Simulation summary

Formula & Symmetry & System & lab value & Method & Result \\
\hline
Fe1 P2 & Pnnm & on the lattice of RuP2 & - & GW (G0W0 from PBE) & calculated minimum direct band gap 0.693 eV \\
Al1 In1 P2 & P3m1 & +1.6% biaxial strain in the (0001) plane, other dimensions held & - & GFN1-xTB (tight binding) & strain-induced change in total energy 5.753 meV/atom; ⟨σ$_{∥}$⟩ (tension positive) 2.376 GPa \\
Ba1 Mo2 O8 Sr1 & I-4 & - & - & GGA-PBEsol & m$_{h}$* (harmonic average over directions) 2.675 m0; Voigt–Reuss–Hill shear modulus 28.82 GPa; isotropic Young's modulus in the Voigt–Reuss–Hill (VRH) scheme 75.63 GPa; highest zone-center phonon frequency of the computed cell 886.1 cm^-1; alloy formation enthalpy from the I41/a parent compounds BaMoO$_{4}$ and SrMoO$_{4}$ 7.617 meV/atom; VRH Poisson's ratio 0.312 \\
Ag1 Zr2 & I4/mmm & +1.5% biaxial strain in the (001) plane & unstrained Ag1 Zr2 (I4/mmm): volume 21.08 Å³/atom (diffraction) & AM05 & V/N 20.8 A^3/atom \\